Simulation summary

Crystal; Symmetry; Theory; T_D [K]; experimental value
orthorhombic CaBi2; Cmcm, no. 63; DFT-HSE06; 159; Debye temperature = 157 K (orthorhombic ZrSi2 type, single crystal, calorimetric, low-temperature specific heat in 500 Oe)
γ′-Ni3Al; Pm-3m, no. 221; PBE0; 515; Debye temperature = 462 K (from elastic constants, from measured elastic moduli)
cubic MnGa4; Im-3m, no. 229; B3LYP; 342; Debye temperature = 389 K (cubic PtHg4 type, calorimetric, relaxation calorimetry)
chalcopyrite CdGeAs2; -; DFT-HSE06; 274; Debye temperature = 240.9 K (chalcopyrite, calorimetric, extrapolated to 0 K)
rutile NiF2; P42/mnm, no. 136; DFT-HSE06; 466; Debye temperature = 459 K (single crystal, from elastic constants)
rock-salt NbC; Fm-3m; r²SCANh; 792; Debye temperature = 761 K (NaCl type, calorimetric)
Al; -; r²SCANh; 530; Debye temperature = 408 K (single crystal, from elastic constants, from literature single-crystal elastic constants)
CoSb3; Im-3; HSEsol; 357; Debye temperature = 319 K (skutterudite, 298 K, from elastic constants, 95% dense)
Cu; -; HSE06+D3; 381; Debye temperature = 315 K (3-layer polytype, calorimetric, fitted where Cm = half of 3R)
orthorhombic YTe3; Cmcm, no. 63; r²SCANh; 190; Debye temperature = 184 K (in the charge-density-wave state, from the low-temperature heat capacity, on a single crystal)
rock-salt ZrC; Fm-3m; HSE06+D3; 754; Debye temperature = 649 K (calorimetric, per gram-atom basis, average or preferred value, low-temperature heat capacity)
Ba; Im-3m; PBE0; 100; Debye temperature = 110 K (bcc)
V2AlC MAX phase; P63/mmc, no. 194; DFT-HSE06; 764; Debye temperature = 658 K (211 MAX phase, calorimetric)
L10 FePt; P4/mmm, no. 123; DFT-HSE06; 338; FePt (L1_0, P4/mmm): Debye temperature = 340 K (correlated Debye model)
bunsenite (NiO); -; r²SCANh; 638; Debye temperature = 579 K (298 K, from elastic constants, sound velocities)
cubic La3Se4; I-43d, no. 220; HSEsol; 239; Debye temperature = 195 K (calorimetric)